Simulation summary

| Formula | Space group | experimental value | Theory | Result |
|---|---|---|---|---|
| La2CoPdO6 | R-3 | - | r²SCAN+U shifted to the HSE06 gap | n_o(589 nm) 3.07; refractive index n_c at 589 nm 3.01 |
| Fe2Pt2O7 | Fd-3m | - | r2SCAN | mean combined spin moment of each Fe atom and the polarization it induces 4.88 μ_B |
| RbMnUS3 | Cmcm | - | r²SCAN+rVV10 | magnitude of the spin contribution to the manganese magnetic moment in the presence of SOC 3.82 μ_B; magnitude of the spin contribution to the uranium magnetic moment in the presence of SOC 2.08 μ_B; spin contribution to the total magnetic moment with SOC 2.10 μB per formula unit |
| CrCoNiGa | F-43m | - | r2SCAN | density of states at the Fermi level 0.47 per eV per atom |
| GdRu2P2 | I4/mmm | - | r2SCAN | ratio of absorption cross-section to particle volume for a small sphere suspended in water at wavelengths of 400 to 700 nm 15 μm²/μm³; ratio of absorption cross-section to particle volume for a small sphere suspended in water at wavelengths of 700 to 1350 nm 5.8 μm²/μm³ |
| CuSc6Se5 | C2/m | - | r2SCAN | imaginary part of the dielectric constant due to interband transitions at 3 eV 4.5; imaginary part of the dielectric constant due to interband transitions at 5 eV 8.5 |
| Tl4CaPu3O12 | Im-3m | - | r2SCAN | magnetisation μ_0M 0.22 T |
| ThTi2O6 | C2/m | volume 12.86 Å³/atom (diffraction) | r2SCAN | average volume per atom 12.9 Å³ per atom |
| Tb2Ni2Sn | P4/mbm | - | r2SCAN | imaginary part of the dielectric constant due to interband transitions at 0.5 eV 58; imaginary part of the dielectric constant due to interband transitions at 0.75 eV 56; imaginary part of the dielectric constant due to interband transitions at 1 eV 28; imaginary part of the dielectric constant due to interband transitions at 1.25 eV 27; imaginary part of the dielectric constant due to interband transitions at 1.5 eV 28; imaginary part of the dielectric constant due to interband transitions at 2 eV 18 |
| Nb3WSe8 | Cm | - | HSE06 | calculated electronic band gap 0.00 eV |
| AuIn6Ge2 | P-62m | - | r2SCAN | product of resistivity and electron mean free path along the least favourable axis 14.0 ×10⁻¹⁶ Ω m² |
| Tl3ThF7 | Cm | - | r2SCAN | m* of holes at 7° from the c-axis 1.8 mₑ; effective hole mass parallel to b 5.4 mₑ; hole effective mass m_h* at 7° from the (100) normal 12 mₑ |
| LaSn2 | Cmmm | - | r2SCAN | C11 107 GPa; C12 35.2 GPa; C13 42.6 GPa; C22 48.8 GPa; C23 42.7 GPa; C33 94.4 GPa |
| LuRuH4 | Ama2 | - | r2SCAN | product of resistivity and electron mean free path along the least favourable axis 257 ×10⁻¹⁶ Ω m² |
| LaMgRu | P-62m | - | r2SCAN | CIELAB lightness L* 84; a* value 0.00; colour coordinate b* 2; chroma (C*_ab) 2 |
| K2LiMnAs2 | Ibam | - | r²SCAN+rVV10 | average volume per atom 24.7 Å³ per atom |